First-principles data

compound, space group, case, lab value, method, remark, result
InGa7As8(1 1 0) slab, F-43m, -, -, r²SCAN, -, E_surf 0.68 J m⁻²
ZrV3O9, Cc, -, -, r2SCAN+U, -, energy gain ΔE of the spin-spiral (SS) state vs. the lowest collinear state 0.0 meV per magnetic atom; angular deviation δθ from collinearity for the nearest twisted spin pair in the magnetic spiral 0.00 deg; twist rate of the spin spiral 0 ° per nm
CLYC (CLYC), -, -, band gap = 7.5 eV (estimate from optical spectroscopy), r2SCAN+rVV10, -, theoretical energy gap 5.42 eV
Fe4Ni15Rh, P4/mmm, (102) surface, -, r²SCAN, -, E_surf 2.71 J m⁻²
PbTh2N2, I4/mmm, -, -, r²SCAN, -, formation energy -1.56 eV per atom
NdNi2Bi2(1 0 0) slab, P4/nmm, ISPIN = 1, -, r²SCAN, -, electron work function 3.95 eV
ZnCrO(AsO4), C2/c, -, -, r2SCAN+U, -, formation energy -1.79 eV per atom
CaPbZr2O6, Pmc21, -, -, r2SCANh, -, total magnetic moment per atom 0.00 Bohr magnetons per atom
ZrZn, Pm-3m, -, -, the RPA on formation and cohesion (on r2SCAN's orbitals), from hcp Zr, RPA-calculated E_form -0.31 eV per atom
Ba2TeCl2, Pnma, -, -, r²SCAN, -, volume 36.0 Å³ per atom
thortveitite-type scandium pyrogermanate, C2/m, -, -, r²SCAN, -, ρ 4.20 g cm⁻³; E_compound − E_competing phases 11 meV/atom; energy of cohesion 6.01 eV per atom
SrPdIn3, I4mm, -, -, r²SCAN, -, ρ 6.95 g cm⁻³; E_compound − E_competing phases 27 meV/atom; energy of cohesion 3.21 eV per atom; DOS(E_F) 0.43 per eV per atom